DFT results

HSE03 gives As1 Ca2 Cl1 Mg2 Te2 (Imm2) a calculated smallest direct gap of 1.916 eV.

r²SCAN predicts that K2ScSbTe3S (Pm) (+1.2% uniaxial strain along [001]) (remark: without LO-TO splitting) has a highest zone-center phonon of 248 cm⁻¹.

PBEsol+DMFT predicts that Co2 Ga2 La1 (I4/mmm) has a largest lasting moment of a d shell in the paramagnet of 0.168 μB, a largest instantaneous moment of a d shell of 1.455 μB and a mass enhancement of the quasiparticles of 1.320.

HSE gives Cd1 Li1 Rb1 Se2 (I-4m2) (lattice parameters set to RbLiCdS2 values) a calculated smallest direct gap of 2.646 eV.

HSE12 gives O5 Pb2 W1 (C2/c) a hole mass (harmonic mean over directions) of 0.390 m_e, a shear modulus (Hill average) of 33.35 GPa, a Young's modulus (Hill average) of 87.32 GPa, a highest zone-centre vibration of the computed cell of 907.0 cm⁻¹, a Poisson's ratio (Hill average) of 0.309 and a longitudinal speed of sound in a polycrystal of 3.592 km/s.

HSE gives Ge4 Pb1 (R3m) (remark: doubtful: it includes the strain energy of another functional's geometry) a formation energy of 0.17 eV per atom.

r2SCAN+rVV10 predicts that Ag2Ni3In (R-3m) has a formation energy of 0.14 eV per atom.

GGA-PBEsol gives O4 Si1 Ti1 (I-4) (remark: without LO-TO splitting) a highest zone-center phonon of 1073 cm⁻¹.

DD-RSH-CAM gives Ag1 Al1 Se2 (P3m1) (uniaxial strain ε = +1% along [1-100]) a calculated smallest direct gap of 2.027 eV. In experiments on unstrained Ag1 Al1 Se2 (I-42d), the band gap is 2.55 eV.

GGA-PBEsol gives Ga2 Zr1 (Cmcm) a density of states within about 0.2 eV of the Fermi level of 0.601 states/eV per atom.

PET-OMat-S (machine-learned potential) gives Ga2AlIn2N5 (R3m) a shear modulus (Hill average) of 78.56 GPa, a Young's modulus (Hill average) of 199.6 GPa, an elastic constant C11 of 262.4 GPa, an elastic constant C12 of 85.28 GPa, an elastic constant C13 of 71.38 GPa and an elastic constant C33 of 327.6 GPa.

DFT-LDA predicts that Na3 Sb1 Te3 (R3m) has a formation energy of -0.56 eV per atom.

HSE predicts that TaNbCo3Ag (R3m) (on the lattice of TaNbCo3Cu) has a calculated band gap of 0.00 eV.

r²SCAN predicts that Al1 In2 N3 (I-4m2) (under biaxial strain of -0.75% in the (001) plane) has a lattice constant a of 3.346 Å, a lattice constant c of 14.59 Å, a density of 6.072 g/cm³, a mean distance to the nearest neighbour of 2.035 Å, a shortest distance from N to its first shell of neighbours of 1.929 Å and a longest distance from N to its first shell of neighbours of 2.151 Å.

GGA-PBEsol predicts that Ga1 Ge2 S4 Sc1 Se1 (Cm) has a volume of 20.2 Å³ per atom.

DFT-LDA predicts that ordered Ga0.4Al0.6P0.4Sb0.6 (R3m) has a calculated smallest direct gap of 0.269 eV.